Simulation summary

When tetragonal LaVO4 [I41/amd] (-1% uniaxial strain along [100]) is calculated with r2SCAN, the calculated band gap is 3.4 eV. Experiment gives LaVO4 (P21/c) an optical gap of 3.4 eV (roughly, from a Tauc plot that assumes an indirect gap, at room temperature, by diffuse reflectance, on a polycrystal). We ran PBEsol on trigonal Al₂Cu₃NbNi₂ [P3m1] and found that its near-Fermi-level density of states (DOS, window half-width ≈ 0.2 eV) is 0.523 states/eV per atom. We ran PET-OMat-S (machine-learned potential) on tetragonal Fe₂O₃Pr₂Se₂ [I4/mmm] (-1.5% (001) biaxial strain) and found that its strain energy per atom is 5.032 meV per atom and its average in-plane stress (tensile positive) is -3.038 GPa. When CsCl-type MnPd (+1.2% (001) biaxial strain) is calculated with r2SCAN (remark: not the ground state), the near-Fermi-level density of states (DOS, window half-width ≈ 0.2 eV) is 0.400 states/eV per atom, the ⟨v_F⟩ is 6.435 10⁵ m/s, the degree of spin polarisation around E_F is -34.25 %, the maximum spin magnetic moment on a single atom is 4.227 μB, the m_L (most magnetic element) is 0.000 μB and the average in-plane stress (tensile positive) is -1.426 GPa. As measured, unstrained MnPd (CuAuI type, P4/mmm) has an ordered moment of 4.4 μB (for Mn, 298 K, neutron diffraction). We ran HISS+SOC on trigonal InNi₂PdSb [P3m1] and found that its calculated band gap is 0.0 eV. We ran PBEsol on tetragonal Al₂MgPd₅ [I4/mmm] and found that its heat of formation is -0.8 eV atom⁻¹. We ran evGW0@PBEsol on rhombohedral O₈Sb₂Sr₃ [R3̄m] and found that its calculated smallest valence-to-conduction band gap at the same k-point is 5.182 eV. We ran PBEsol on monoclinic Pt₃S₃Se₂Te [Cm] (-1.6% (001) biaxial strain) and found that its a is 11.69 Å, its b-axis length is 3.643 Å, its c is 8.332 Å, its theoretical density is 9.107 g/cm3, its avg. NN distance r_NN is 2.435 Å and its shortest S–neighbor distance in the first coordination shell is 2.358 Å. When FeCo2Ni2Pt [Amm2] (Amm2 order with 57% unlike pairs) is calculated with PBEsol, the near-Fermi-level density of states (DOS, window half-width ≈ 0.4 eV) is 1.057 states/eV per atom, the degree of spin polarisation around E_F is -45.29 %, the maximum spin magnetic moment on a single atom is 2.679 μB and the total energy with respect to the Cm-ordered phase is -1.023 meV per atom. When cubic GaNiV₆ [Pm3̄] is calculated with PBEsol, the near-Fermi-level density of states (DOS, window half-width ≈ 0.2 eV) is 1.639 states/eV per atom, the degree of spin polarisation around E_F is 7.02 % and the maximum spin magnetic moment on a single atom is 0.139 μB. We ran MACE-MPA-0+D3(BJ) (machine-learned potential) on rhombohedral GeIn₂O₆Zn [R3] and found that its min. optical phonon freq. at Γ (imag. as negative) is 107.4 cm-1. We ran DD-r2SCANH on tetragonal Al₂BeN₄Si [I4̄2m] and found that its calculated smallest valence-to-conduction band gap at the same k-point is 5.598 eV. When TiTaNi2Al4 [Pmm2] is calculated with r2SCAN, the near-Fermi-level density of states (DOS, window half-width ≈ 0.2 eV) is 0.607 states/eV per atom. When monoclinic AgAu₂Pd₄ [C2/m] is calculated with LDA (remark: doubtful: it includes the strain energy of another functional's geometry), the heat of formation is 0.0 eV atom⁻¹. When trigonal CaO₆SeSn [P312] is calculated with r2SCAN, the heat of formation is -1.7 eV atom⁻¹. We ran MACE-MPA-0 (machine-learned potential) on monoclinic C₄H₁₀Cl₂N₆O₄Zn [P2₁/c] (P = 2 GPa) and found that its average volume per atom is 10 Å³ per atom. When C4H10Cl2N6O4Zn (P21/c) at ambient pressure is measured, the volume is 10.23 Å³/atom (diffraction).